crystal  symmetry  case  method  remark  result  lab value
Pb2ClF5  I4mm  -  DFT-PBEsol  -  formation energy -1.9 eV per atom  -
Al5NbTi2  Pmm2  -  DFT-PBEsol  -  electrical resistivity at 300 K 21 uOhm cm  -
PtAuRuTi  Pmmm  -  DFT-r2SCAN  -  volume per atom 15 Å³/atom  -
Rb2SiCl6  Fm-3m  -  DFT (LDA)  -  formation energy -1.8 eV per atom  -
BiK2LiF6  R-3  -  DFT-PBEsol  -  volume per atom 16 Å³/atom  -
BaCs2Cl4  I4/mmm  -  DFT-HSE06  doubtful  directionally averaged hole effective mass (harmonic mean) 3.931 mₑ  -
SnCdPbS3  P3m1  +1.5% biaxial strain in the (0001) plane  DFT (LDA)  -  computed lowest direct bandgap 0.216 eV  -
ordered Mg0.5Zn0.5SnAs2  I-4  +2% biaxial strain in the (100) plane, other dimensions held  DFT-PBEsol  -  lowest ω_opt(Γ) (< 0 if imaginary) 61.15 cm-1  -
orthorhombic ZnCu2SiS4  -  +0.75% biaxial strain in the (001) plane  DFT-PBEsol  -  lowest ω_opt(Γ) (< 0 if imaginary) 63.40 cm-1; average ε_∞ 7.684; long-wavelength index of refraction (isotropic average) 2.772  -
MnFeNi  Imm2  -  SevenNet-0 (machine-learned potential)  -  compression modulus 132 GPa  -
Bi2O2Te  I4/mmm  -  DFT (LDA)  -  N(E) within ~0.4 eV of E_F 0.083 states/eV per atom  -
Co2Fe  C2/c  +2.4% uniaxial strain along [010]  EAM (force field)  -  volume per atom 11 Å³/atom  -
MgCaSrP2  Cmc21  -  DFT-PBEsol  without LO-TO splitting  highest Γ-point phonon frequency 349 cm-1  -
scheelite VLuO4  -  -  DFT-PBEsol  without LO-TO splitting  highest Γ-point phonon frequency 825 cm-1  highest zone-centre phonon 830 cm⁻¹ (Raman)
Ni5Al3  Im-3m  -  DFT-r2SCAN  -  formation energy -0.5 eV per atom  -
Al6As5Sb  P-4m2  at 1 GPa  DFT-HSE06  -  computed electronic band gap 1.7 eV  -